Simulation summary

Within GGA-PBEsol, PVO₄ in I4₁/amd is found to have an enthalpy of formation of -2.19 eV/atom.
Sc₂RhNi in P4/mmm was studied in MS-PBEl, where its volume per atom equals 16.4 Å^3/atom.
Within MACE-MPA-0 (machine-learned potential), orthorhombic Ag₃Sn (+2% biaxial strain in the (001) plane) is found to have a volume per atom of 19.8 Å^3/atom. As measured, unstrained Ag3Sn (Pmmn) has a volume of 18.49 Å³/atom (diffraction).
Within HSE, ordered Ga₀.₂₅Al₀.₇₅N in P4̄m2 (+2% biaxial strain in the (100) plane, other dimensions held) is found to have a computed minimum direct energy gap of 4.325 eV. In the lab, Ga0.25Al0.75N (alloy, P63mc) shows a band gap of 5.2 eV (film, doped, 295 K, photoluminescence).
Within PET-MAD-S 1.6 (machine-learned potential), ordered Ga₀.₂Al₀.₈As in Imm2 is found to have a bulk elastic modulus of 67 GPa.
Within GGA-PBEsol, HfSnO₄ in Cmmm (at 2.5 GPa) is found to have a computed minimum direct energy gap of 2.384 eV.
dinickel germanide (Ni₂Ge) in P6₃/mmc (-1% biaxial strain in the (0001) plane) was studied in PET-OMat-S (machine-learned potential), where its E_strained − E_unstrained equals 2.944 meV atom⁻¹ and its average in-plane stress (tensile positive) equals -4.052 GPa.
Within PET-MAD-S 1.6 (machine-learned potential), Si4GeC3 in Cm is found to have a volume per atom of 12.7 Å^3/atom.
Within TASK, TiAuIn in F-43m is found to have a computed electronic band gap of 0.65 eV.
Within HSE, Cd4SnTe5 in I4/mmm (on the lattice of Ca4SnTe5) is found to have a computed electronic band gap of 0.00 eV.
Si₂SeS₂ in Cc was studied in GGA-PBEsol, where its calculated density equals 2.397 g/cm³, its average nearest-neighbor distance equals 2.188 Å, its cell length b equals 14.39 Å and its average distance from the Si site to the atoms in its nearest-neighbour shell equals 2.268 Å.
Ga₃Al₅As₄Bi₄ in R3m was studied in GGA-PBEsol, where its volume per atom equals 27.1 Å^3/atom.
Within MACE-MPA-0 (machine-learned potential), base-centered orthorhombic (BCO) NiTi (-1.5% biaxial strain in the (001) plane, other dimensions held) is found to have a min. optical phonon freq. at Γ (imag. as negative) of 135.4 cm-1.
CsTlK2I4 in P2/m was studied in DFT-LDA, where its volume per atom equals 42.3 Å^3/atom.
Ba₂Zn₃Al in Cm was studied in PET-MAD-S 1.6 (machine-learned potential), where its enthalpy of formation equals -0.23 eV/atom.
Within r²SCAN, HfZrMoCo in P4mm is found to have an enthalpy of formation of -0.16 eV/atom.